Calculated properties

[hybrid DFT (HSE06)] O3 Os1 [P6/mmm]: average DOS within approximately ±0.2 eV of the Fermi level = 0.360 states/eV per atom, average Fermi velocity = 6.884 10⁵ m/s
[DFT-PBEsol] Mn1 Ti1 W2 [P4/nmm]: reflectance at 589 nm = 59.38 %, index of refraction n for 589 nm light = 4.178, index of refraction n for 193 nm light = 1.075
[DFT-PBEsol] Co1 Ni2 Ru2 [I4mm]: average DOS within approximately ±0.2 eV of the Fermi level = 1.468 states/eV per atom, DOS spin polarization near EF = -7.77 %, largest single-site spin moment (m_max) = 0.902 μB
[DFT-PBEsol] Ca4 Pb2 Zn1 [R3̄m] (remark: without LO-TO splitting): highest-frequency Γ mode without LO–TO splitting = 172 1/cm
[DFT (r2SCAN)] V1 W1 Zn1 [P3m1], +2% (112̄0) biaxial strain: out-of-plane strain normal to (112̄0) = -1.649 %
[MACE-MPA-0 (machine-learned potential)] Ga1 In1 S3 [P6₃/mmc]: lowest optical phonon frequency at Γ (imaginary shown as negative) = -105.9 1/cm
[optPBE-vdW] Ir1 O12 Y6 [R3̄]: largest single-site spin moment (m_max) = 1.564 μB
[r2SCAN-L] Y5N [R-3m]: theoretical electronic band gap = 0.00 eV
[MACE-MPA-0 (machine-learned potential)] Cu4 O3 [I4₁/amd], uniaxial strain ∥ [100]: -1.5%: volume = 12.3 Å³/atom; vs experiment: unstrained Cu4 O3 (I41/amd): volume = 12.09 Å³/atom (diffraction)
[PET-OMAD-S (machine-learned potential)] Au2 I4 K1 Tl1 [I222]: lowest optical phonon frequency at Γ (imaginary shown as negative) = 21.19 1/cm
[DFT-PBEsol] Fe3 Ni7 Pd1 Pt1 [Pmmm], sheared by +3.6% between the [010] and [001] axes: average DOS within approximately ±0.4 eV of the Fermi level = 0.954 states/eV per atom, DOS spin polarization near EF = -60.64 %, largest single-site spin moment (m_max) = 2.934 μB, E_strain = 6.462 meV/atom, stress in shear = 4.969 GPa
[rev-vdW-DF2] S7 Sn3 Te1 Zr1 [Pm]: average DOS within approximately ±0.4 eV of the Fermi level = 0.135 states/eV per atom
[DFT (r2SCAN)] Au2 In1 Sc3 [P4/mmm]: bulk modulus K = 96 GPa
[DFT (r2SCAN)] C1 Si8 Sn1 [R3m], at p = 9 GPa: cell parameter a = 3.668 Å, lattice parameter c = 45.94 Å, calculated density = 3.307 g/cm3, average nearest-neighbor distance ⟨dNN⟩ = 2.191 Å, min. Si–1NN distance = 1.858 Å, largest Si–ligand distance in the first coordination shell = 2.493 Å
[SOGGA] Au1 Cu2 Ga1 Mg4 [R3̄m]: average DOS within approximately ±0.2 eV of the Fermi level = 0.274 states/eV per atom
[r2SCAN+rVV10] Br3 Ir1 Te6 [R3̄c]: volume = 31.1 Å³/atom
[PET-OMat-S (machine-learned potential)] Au1 C2 Ge1 Hf4 [P6̄m2], -3% (0001) biaxial strain: volume = 15.7 Å³/atom
[rev-vdW-DF2] SnS [P4/nmm], started as P4/nmm: volume = 25.4 Å³/atom; vs experiment: SnS (Pnma): volume = 24.31 Å³/atom (diffraction)
[r2SCAN+D3(BJ)] Sb2PTe3 [Cm]: volume = 30.1 Å³/atom
[DFT-PBEsol] Ag4 Sb1 Sn1 [P4mm] (remark: without LO-TO splitting): highest-frequency Γ mode without LO–TO splitting = 150 1/cm
[TASK] Al1 In1 Se6 Zn3 [R3]: theoretical electronic band gap = 2.71 eV
[PET-MAD-S 1.6 (machine-learned potential)] O6 Pt3 Tc1 [Cmmm], -1.5% (010) biaxial strain (remark: doubtful: it relaxed to a cell whose proportions differ from the given one's by over 8%): E_strain = 5.699 meV/atom, mean in-plane stress σ∥ (positive = tensile) = -5.293 GPa
[DFT (r2SCAN)] Pt3 S1 Se5 [P31m], uniaxial strain ∥ [112̄0]: +0.5%: theoretical electronic band gap = 0.00 eV
[hybrid DFT (HSE06)] Ga2 S1 Se1 [P2/m] (remark: doubtful): conduction-band effective mass = 0.42 mₑ